Computed values

According to HSE06+D3, 2H-tungsten diselenide (+3.6% [11$\bar{2}$0]/[1$\bar{1}$00] shear strain) has a calculated bandgap of 1.51 eV. Experimentally, unstrained WSe2 (2H, P63/mmc) has a band gap of 1.2 eV.

According to LDA, germanium in No. 139 has an atomic volume of 17.9 Å^3/atom. Experiment gives Ge (Fd-3m) a volume of 22.64 Å³/atom (298 K, diffraction).

At the r2SCAN level, MoSi2-type AlAu2 in I4/mmm (remark: without LO-TO splitting) shows a top zone-centre optical mode of 193 cm⁻¹.

At the PBEsol level, MgZn5Se4Te2 in P31m shows a hole conductivity effective mass (directional harmonic mean) of 0.265 m0, a shear modulus (VRH average) of 23.30 GPa, a Hill-averaged Young's modulus of 61.39 GPa, a second-order elastic constant C$_{11}$ of 89.44 GPa, a second-order elastic constant C$_{12}$ of 43.16 GPa and a second-order elastic constant C$_{13}$ of 33.84 GPa.